{"formula": "rhombohedral Cd₄ZnTe₅", "sg": "R3m", "xc": "hybrid DFT (HSE06)", "volume [Å³/atom]": 34.1}
{"formula": "tetragonal Si₃GeSn₂", "sg": "I-4m2", "xc": "DFT-PBEsol", "elastic constant C33 [GPa]": 109.1, "elastic constant C44 [GPa]": 52.27, "Poisson's ratio (Hill average)": 0.237, "Vickers hardness (empirical estimate) [GPa]": 6.446, "longitudinal speed of sound in a polycrystal [km/s]": 5.322, "transverse speed of sound in a polycrystal [km/s]": 3.123}
{"formula": "LaGd2Pb9", "sg": "P-3m1", "xc": "DFT-PBEsol", "volume [Å³/atom]": 28.3}
{"formula": "rhombohedral SiGe₄", "sg": "R3m", "xc": "GFN1-xTB (tight binding)", "volume [Å³/atom]": 23.8}
{"formula": "orthorhombic SnO", "sg": "Pmn2₁", "case": "+2% biaxial strain in the (001) plane", "xc": "rVV10", "remark": "without LO-TO splitting", "highest zone-center phonon frequency [cm-1]": 461}
{"formula": "K3LuBi2O8", "sg": "P-3m1", "xc": "DFT (LDA)", "theoretical smallest direct gap [eV]": 1.292}
{"formula": "graphite (C)", "sg": "P6₃/mmc", "case": "+3.6% shear strain between [11-20] and [0001]", "xc": "rVV10", "lowest optical phonon at the zone centre (negative if imaginary) [cm⁻¹]": 43.60}
{"formula": "hexagonal RbScS₂", "sg": "P6₃/mmc", "xc": "SOGGA", "remark": "without LO-TO splitting", "highest zone-center phonon frequency [cm-1]": 365}
{"formula": "monoclinic RhAlBr₆", "sg": "C2", "case": "on the lattice of RhAlCl6", "xc": "DD-RSH-CAM", "theoretical smallest direct gap [eV]": 3.801}
{"formula": "monoclinic GaAlS₂Se", "sg": "Cm", "xc": "rSCAN", "remark": "doubtful", "mean electron effective mass [m_e]": 0.26}
{"formula": "orthorhombic Ti₄Ta₄SiGe₃", "sg": "Amm2", "xc": "HSE03", "volume [Å³/atom]": 16.8}
{"formula": "orthorhombic Sr₂GeSe₄", "sg": "Ama2", "xc": "DFT (r2SCAN)", "lattice constant a [Å]": 10.36, "lattice constant b [Å]": 10.66, "lattice constant c [Å]": 7.460, "density [g/cm³]": 4.543, "mean distance to the nearest neighbour [Å]": 2.556, "shortest distance from Se to its first shell of neighbours [Å]": 2.364, "expt.": "a = 10.284, b = 10.543, c = 7.411 Å (X-ray diffraction, on the paper's own axes), density = 4.66 g/cm³ (orthorhombic, calculated from lattice parameters)"}